orthorhombic Rb7BaSbTe3 in Immm; r2SCAN+rVV10; average volume per atom: 50.8 Å^3/atom
α-tribasic sodium phosphate; DFT-r2SCAN; average volume per atom: 12.7 Å^3/atom
cubic Y8Rh3Pt21 in Fm-3m; DFT-r2SCAN; average volume per atom: 17.1 Å^3/atom
rhombohedral Y7H2O7F5 in R3; DFT-r2SCAN; average volume per atom: 13.0 Å^3/atom
rhombohedral GdIn17SiSe8S9 in R3m; r2SCAN+rVV10; average volume per atom: 31.1 Å^3/atom
Ca8Ge11MoO32 in C2; DFT-r2SCAN; average volume per atom: 11.8 Å^3/atom
monoclinic Ni7CuGeSi3 in Pm; DFT-r2SCAN; average volume per atom: 11.0 Å^3/atom
cubic Ga27AsN26 in F-43m; DFT-r2SCAN; average volume per atom: 11.8 Å^3/atom
orthorhombic CuGePS in Pca21; DFT-r2SCAN; average volume per atom: 18.7 Å^3/atom
VPo2 in C2/m; r2SCAN+rVV10; average volume per atom: 28.4 Å^3/atom
Ca3Ag3Zn8 in Immm; DFT-r2SCAN; average volume per atom: 18.9 Å^3/atom
BaMn2Sb2 in I4/mmm; r2SCAN+rVV10; average volume per atom: 27.7 Å^3/atom
tetragonal Pr2TeSe2 in I-42d; r2SCAN+rVV10; average volume per atom: 28.9 Å^3/atom
tetragonal LaAsTe in P4/nmm; r2SCAN+rVV10; average volume per atom: 28.2 Å^3/atom [measured: LaAsTe (Pnma): volume = 28.05 Å³/atom (153 K, diffraction)]
orthorhombic tantalum oxyphosphate in Pnma; DFT-r2SCAN; average volume per atom: 14.6 Å^3/atom [measured: TaO(PO4) (P21/c): volume = 14.08 Å³/atom (diffraction)]
orthorhombic FeAsP in P212121; DFT-r2SCAN; average volume per atom: 13.8 Å^3/atom
Sr16Ti15PoO48 in R-3; DFT-r2SCAN; average volume per atom: 12.2 Å^3/atom
Ac2MgGeO6 in R-3; SCAN; average volume per atom: 12.2 Å^3/atom
tetragonal Nb5AlSb2 in I4/mcm; DFT-r2SCAN; average volume per atom: 18.4 Å^3/atom
monoclinic Ge3Sb2Se6 in C2/m; r2SCAN+D4; average volume per atom: 26.1 Å^3/atom
monoclinic CaScAlSiO6 in P21/c; DFT-r2SCAN; average volume per atom: 11.7 Å^3/atom
orthorhombic BaCu6Si2 in Cmcm; DFT-r2SCAN; average volume per atom: 16.1 Å^3/atom
monoclinic Mg4BeGa6Al4Te20 in C2; DFT-r2SCAN; average volume per atom: 32.0 Å^3/atom
monoclinic Sr2Si3O8 in P21/c; DFT-HSE06; average volume per atom: 14.4 Å^3/atom
monoclinic LiGeO2F in C2/m; r2SCAN+rVV10; average volume per atom: 9.9 Å^3/atom
LiY11W12O48 in Cm; r2SCAN+U; average volume per atom: 12.9 Å^3/atom
NiGeO2 in P1; r2SCAN+U; average volume per atom: 12.6 Å^3/atom
tetragonal MoSn15Ge16Si32 in P-4; DFT-r2SCAN; average volume per atom: 24.0 Å^3/atom
rhombohedral Pt8Pb in R-3m; DFT-r2SCAN; average volume per atom: 16.1 Å^3/atom
hexagonal thorium(IV) sulfide in P63/mmc; HSE06+D3; average volume per atom: 26.4 Å^3/atom [measured: ThS2 (Pnma): volume = 22.29 Å³/atom (diffraction)]
tetragonal BaTh2W6Si6C3 in P4/mmm; DFT-r2SCAN; average volume per atom: 16.5 Å^3/atom
Hf18Te17 in P4mm; r2SCAN+D3; average volume per atom: 25.4 Å^3/atom